First-principles data

Task: estimate the PBE0 result for InGaPAs [R3m].
Answer: calculated direct band gap 1.308 eV

Q: What does DFT (PBEsol) give for AlScCO [R3m] (at 20 gigapascals)?
A: The atomic volume is 11.6 Å³/atom.
When AlScCO (R-3m) at ambient pressure is measured, the volume is 11.55 Å³/atom (293 K, diffraction).

Task: estimate the GFN1-xTB (tight binding) result for Al4Ga4As7Sb [Pm].
Answer: atomic volume 23.4 Å³/atom

Task: estimate the DFT (PBEsol) result for Zn4S2SeTe [Pmm2].
Answer: atomic volume 22.0 Å³/atom

Task: estimate the DFT (PBE) result for Ba2ZrTiO6 [P4/mmm] (-2.25% biaxial strain in the (001) plane).
Answer: atomic volume 13.6 Å³/atom

Task: estimate the PBE+D3(BJ) result for Pt2SSe3 [P21/m] (-0.5% uniaxial strain along [001]).
Answer: atomic volume 19.2 Å³/atom

Task: estimate the MACE-MPA-0 (machine-learned potential) result for rock-salt YS (remark: without LO-TO splitting).
Answer: highest optical phonon frequency at Γ 240 cm⁻¹

Task: estimate the GW (G0W0@PBE) result for t-ZrO2 ((110) in-plane biaxial strain of +0.75%).
Answer: calculated direct band gap 5.554 eV
Experiment gives ZrO2 (tetragonal, P42/nmc) a smallest direct gap of 5.87 eV (film, nanostructure, 5 nm layers in Al2O3 nanolaminate, Al2O3 absorption subtracted, optical transmission and reflection).

Task: estimate the optB88-vdW result for T′-La2CuO4 [I4/mmm] (+0.75% shear strain between [100] and [001]).
Answer: total energy per atom referenced to zero strain 0.095 meV atom⁻¹ and shearing stress 0.304 GPa

Q: What does DFT (PBEsol) give for In2BAlN4 [Pm]?
A: The ΔHf is -0.31 eV/atom.

Q: What does MACE-MPA-0 (machine-learned potential) give for RuZrPb2O6 [P4mm]?
A: The lowest zone-center optical phonon frequency (negative if imaginary) is -47.91 cm⁻¹.

Task: estimate the DFT (PBEsol) result for 8H-ZnS [P63mc].
Answer: atomic volume 19.3 Å³/atom
When it is measured, the volume is 19.71 Å³/atom (8-layer polytype, diffraction).

Task: estimate the PBE+D3(BJ) result for ordered GaP0.5As0.5 [Pmn21] ((001) in-plane biaxial strain of +2%).
Answer: total energy per atom referenced to zero strain 6.309 meV atom⁻¹ and direction-averaged in-plane stress σip (positive for tension) 2.284 GPa

Q: What does EAM (force field) give for W4Ti [C2/m] (uniaxially strained by -2.25% along [010])?
A: The atomic volume is 16.1 Å³/atom.

Q: What does rev-vdW-DF2 give for WMo3Se8 [Pmm2]?
A: The harmonic mean of the directional hole effective masses is 0.979 m_0.

Q: What does rev-vdW-DF2 give for CuCdMg2O4 [P4mm]?
A: The density is 5.363 g/cc, the ⟨dNN⟩ is 2.051 angstrom, the unit cell dimension a is 3.855 angstrom, the c-axis lattice parameter is 6.014 angstrom and the Cu-site bond length averaged over the 4 nearest neighbours is 1.929 angstrom.

Task: estimate the SevenNet-0 (machine-learned potential) result for Al2GaAs3 [P3m1] ((0001) in-plane biaxial strain of +1.5%).
Answer: atomic volume 24.1 Å³/atom

Task: estimate the PET-OMAD-S (machine-learned potential) result for ordered AlP0.125As0.875 [Pm].
Answer: atomic volume 22.6 Å³/atom

Q: What does DFT (PBE) give for ordered Ti0.5Zr0.5N [P4/mmm] (at 8 gigapascals)?
A: The unit cell dimension a is 3.119 angstrom, the c-axis lattice parameter is 4.399 angstrom, the density is 6.484 g/cc, the ⟨dNN⟩ is 2.200 angstrom, the minimum distance from N to its nearest neighbors is 2.200 angstrom and the longest N bond length in the first coordination shell is 2.205 angstrom.

Q: What does SevenNet-0 (machine-learned potential) give for NbNBr [Pmn21]?
A: The ΔHf is -0.88 eV/atom.

Task: estimate the hybrid DFT (HSE06) result for ordered CdTe0.5Se0.5 [P-4m2] (-4.5% (001) biaxial strain, out-of-plane dimension fixed).
Answer: calculated direct band gap 1.407 eV

Q: What does HSEsol give for o-HfO2 [Pca21]?
A: The calculated direct band gap is 6.077 eV.
Experimentally, HfO2 (monoclinic, P21/c) has a smallest direct gap of 5.61 eV (powder, 300 K, diffuse reflectance).

Task: estimate the rVV10 result for FeTiI6 [R3].
Answer: lowest zone-center optical phonon frequency (negative if imaginary) -134.5 cm⁻¹

Q: What does DFT (r2SCAN) give for α-Li3N ((0001) in-plane biaxial strain of +0.5%)?
A: The atomic volume is 11.0 Å³/atom.
Experimentally, unstrained Li3N (P6/mmm) has a volume of 11.36 Å³/atom (diffraction).